Calculated properties

In the lab, ZnTe (P63mc) shows a band gap of 2.3 eV (nanostructure, micro-photoluminescence of single nanowires at room temperature). Within r2SCAN meta-GGA, wurtzite ZnTe is found to have a calculated band gap of 1.83 eV.
Within r2SCAN meta-GGA, quaternary Heusler MnCoNiSn in F-43m, No. 216 is found to have a volume of 13.8 Å³ per atom.
IrPt in R-3m was studied in r2SCAN meta-GGA, where its volume equals 14.7 Å³ per atom.
Within r²SCAN+rVV10, V4Ni in C2/m (+3% biaxial strain in the (001) plane) is found to have a calculated band gap of 0.00 eV.
Within r2SCAN meta-GGA, Ga6Si5 in R-3c is found to have a hole mass (harmonic mean over directions) of 0.203 m_e.
Within r²SCAN-L, LiRuF6 in P312, No. 149 is found to have an energy of formation of -2.22 eV per atom.
Within SOGGA11, Ba2CuAgGe6 in Amm2, No. 38 is found to have a calculated band gap of 0.00 eV.
RuNiCuAl2 in I4mm, No. 107 (+2.4% uniaxial strain along [110], other dimensions held) was studied in r2SCAN meta-GGA, where its density of states within about 0.2 eV of the Fermi level equals 0.432 states/eV per atom, its Drude plasma energy (mean over directions) equals 5.102 eV, its resistivity times mean free path, ρλ (mean over directions) equals 10.68 10⁻¹⁶ Ω m², its energy relative to the unstrained cell equals 7.095 meV/atom and its uniaxial stress, positive in tension equals 7.341 GPa.